SrZnO2 (space group Pnma) by HSE06 with spin-orbit coupling where it matters, over all directions -> effective mass of electrons 0.35 m0
orthorhombic LiBaN (space group Pnma), (011) face by r2SCAN -> surface formation energy 0.40 J/m2
beta-nickel diphosphate by r²SCAN+U -> net magnetization 0.00 μB/atom
orthorhombic silver tetrathioarsenate (space group Pmn2₁), Cd at an interstitial site (Cdᵢ) by the study of a defect (r²SCAN, against HSE06's band edges) -> E_f(defect) at E_F = (E_V + E_C)/2 for the most favorable chemical potentials 1.92 eV, interstitial E_f at E_F = E_g/2 (elemental chemical potential) 0.32 eV
orthorhombic Rb₂VO₃ (space group Cmcm) by r²SCAN+rVV10 (remark: the magnetic order is undecided) -> net magnetization 0.17 μB/atom
Sc4TiN4 (space group I4/m) by r²SCAN+rVV10 -> compression modulus 182 GPa
orthorhombic CsGdZnTe₃ (space group Cmcm) by r2SCAN -> compression modulus 20 GPa
AgCuZnSnTe4 (space group I-4) by HSE06 -> calculated minimum direct band gap 0.62 eV, calculated SOC-corrected band gap 0.37 eV
tetragonal Ag₂BeSiS₄ (space group I-4) by TASK -> calculated TASK band gap indirectness (E_dir − E_g) 0.15 eV
D1a WNi₄ by r2SCAN -> cell volume per atom 11.3 A^3/atom [observed: volume = 11.67 Å³/atom (diffraction)]
verbeekite (palladium diselenide), compare: elements by PBEsol -> GGA-PBEsol atomic volume 19.16 A^3/atom, E_form at the PBEsol level -0.338 eV/atom [observed: PdSe2 (Pbca): volume = 21.20 Å³/atom (diffraction)]
tetragonal Mg₄Hg₁₁MnSe₁₆ (space group I-42m) by r²SCAN+rVV10 -> cell volume per atom 27.9 A^3/atom
cubic SmPt₃Se₄ (space group Pm-3n) by r2SCAN -> cell volume per atom 21.5 A^3/atom
orthorhombic Y₂Ni₅Si₃ (space group Ibam), compare: elements by LDA -> volume V calculated within the local density approximation (LDA) 13.98 A^3/atom, LDA formation energy -0.786 eV/atom, LDA max. site moment 0.00 μB
face-centered cubic gold by RPBE (remark: on (111)) -> double-layer capacitance (RPBE) 13.3 μF/cm², DFT-RPBE potential of zero charge (pzc) 0.29 V
monoclinic PtSnSb (space group P2/m) by PBEsol -> cell volume per atom 23.3 A^3/atom
orthorhombic ordered Ta₀.₅Nb₀.₅ (space group Cmmm) by r2SCAN -> E_f 0.00 eV/atom
Sr2TaO3N (space group Immm), (001) surface by r²SCAN+rVV10 -> electron affinity E_ea calculated with a semilocal XC functional 1.58 eV, E_vac − E_VBM (semilocal DFT) 2.62 eV
wurtzite boron monophosphide by HSE06 with spin-orbit coupling where it matters, averaged at 300 K, over all directions -> direction-averaged hole mass from HSE06 0.45 m0
orthorhombic bismuth orthoniobate (space group Pnna), Co at an interstitial site (Coᵢ) by r²SCAN, against HSE06's band edges -> donor ionisation energy (E_C − E_D) 0.63 eV, acceptor level above the VBM 3.71 eV, depth of the defect's deepest level from the nearer band edge 1.95 eV
Ag2HgGeTe2S2 (space group C2), interstitial Li by the study of a defect (r²SCAN+rVV10, against HSE06's band edges) -> E_f(defect) at E_F = (E_V + E_C)/2 for the most favorable chemical potentials 0.49 eV, interstitial E_f at E_F = E_g/2 (elemental chemical potential) -1.69 eV
orthorhombic strontium scandate (space group Pnma) by HSE06 -> calculated minimum direct band gap 5.15 eV
orthorhombic thallous fluoride (space group Pbcm) by r²SCAN+rVV10 -> compression modulus 23 GPa [observed: bulk modulus = 19.1 GPa]
Sc4Sb3Se (space group Cmmm) by r2SCAN -> net magnetization 0.00 μB/atom
Cu16Hg7MnGe8S32 (space group Cm) by r2SCAN (remark: the magnetic order is undecided) -> net magnetization 0.08 μB/atom
orthorhombic HfTa₃C₄ (space group Cmmm) by r2SCAN -> G 228 GPa, elastic modulus (E) 551 GPa
orthorhombic Y₆GaS₄ (space group Cmcm) by PBEsol -> net magnetization 0.00 μB/atom
tetragonal Sc₃ZrO (space group P4/mmm), (001) face by r2SCAN -> surface formation energy 1.19 J/m2
K2Cu2ZrS4 (space group C2/m) by r²SCANh -> cell volume per atom 20.7 A^3/atom
orthorhombic dicerium tritelluride (space group Pnma), (100) face by r2SCAN -> E_vac − E_VBM 4.69 eV
orthorhombic Ti₂Sn₃ (space group Cmce) by r2SCAN -> formation energy of the most stable exchange antisite pair 1.93 eV
monoclinic Cu₂ZnSiTe₂Se₂ (space group C2) by r²SCAN+rVV10 -> cell volume per atom 23.5 A^3/atom